Computed values

La$_{3}$Nd$_{2}$Sn$_{4}$ (No. 14) by r²SCAN+rVV10 -> B$_{0}$ 57 GPa
ZrGe$_{2}$ (No. 70) by r2SCAN -> B$_{0}$ 119 GPa
MgZr$_{2}$In$_{3}$ (No. 65) by r2SCAN -> B$_{0}$ 87 GPa
Mg7In4 (C2/m) by r2SCAN -> B$_{0}$ 46 GPa
SmRhBi (No. 62) by r²SCAN+rVV10 -> B$_{0}$ 108 GPa
TaW$_{8}$ (No. 139) by r2SCAN -> B$_{0}$ 306 GPa
CuZn$_{2}$InS$_{4}$ (No. 31) by r2SCAN -> B$_{0}$ 76 GPa
Mg$_{2}$In$_{6}$Sn (No. 2) by r²SCAN+rVV10 -> B$_{0}$ 46 GPa
Li5YS4 (P2/m) by r2SCAN -> B$_{0}$ 49 GPa
Ba$_{4}$CaCu$_{2}$Cr$_{4}$F$_{28}$ (No. 5) by r²SCAN+U -> B$_{0}$ 49 GPa
Ta$_{2}$Mn$_{3}$Si (No. 194) by r2SCAN -> B$_{0}$ 202 GPa
MgAl$_{2}$GeN$_{4}$ (No. 121) by PBEsol -> B$_{0}$ 180 GPa
Ba$_{2}$Hg (No. 139) by r²SCAN+rVV10 -> B$_{0}$ 18 GPa
La$_{3}$MgO (No. 221) by r2SCAN -> B$_{0}$ 58 GPa
NdBrF2 (P21/m) by r²SCAN+rVV10 -> B$_{0}$ 57 GPa
ordered Mg$_{0.125}$Zn$_{0.875}$O (No. 156) by r2SCAN -> B$_{0}$ 147 GPa
AlGe (No. 14) by r2SCAN -> B$_{0}$ 62 GPa
rock-salt PaC by r2SCAN -> B$_{0}$ 180 GPa
Pd8Te (I4/mmm) by r2SCAN -> B$_{0}$ 170 GPa
Zr$_{2}$CdAl (No. 123) by r2SCAN -> B$_{0}$ 98 GPa
ilmenite-type LiNbO$_{3}$ (No. 148) by r2SCAN -> B$_{0}$ 91 GPa; vs lab value: LiNbO3 (R3c): bulk modulus = 112 GPa
BaLa$_{5}$Se$_{8}$ (No. 82) by r²SCAN+rVV10 -> B$_{0}$ 65 GPa
Zr$_{5}$Au$_{3}$ (No. 123) by r2SCAN -> B$_{0}$ 129 GPa
RhInSb (No. 216) by r²SCAN+rVV10 -> B$_{0}$ 118 GPa
Zn$_{7}$P$_{10}$ (No. 43) by r²SCAN+rVV10 -> B$_{0}$ 80 GPa
BaAg$_{6}$Sn$_{2}$ (No. 123) by r²SCAN+rVV10 -> B$_{0}$ 70 GPa
PdSnSe$_{2}$ (No. 31) by r²SCAN+rVV10 -> B$_{0}$ 83 GPa
Y$_{2}$Be$_{2}$SiO$_{7}$ (No. 113) by LDA -> B$_{0}$ 180 GPa
Ca$_{2}$Mn$_{3}$O$_{8}$ (No. 12) by r²SCAN+U+rVV10 -> B$_{0}$ 148 GPa; vs lab value: bulk modulus = 130 GPa (monoclinic layered, 120 K, high-pressure neutron powder diffraction)
Na$_{15}$Sn$_{4}$ (No. 220) by r2SCAN -> B$_{0}$ 16 GPa
ordered Zr$_{1.5}$Ti$_{0.5}$Cu (No. 99) by r2SCAN -> B$_{0}$ 118 GPa
Zr$_{5}$Se$_{4}$ (No. 87) by r2SCAN -> B$_{0}$ 84 GPa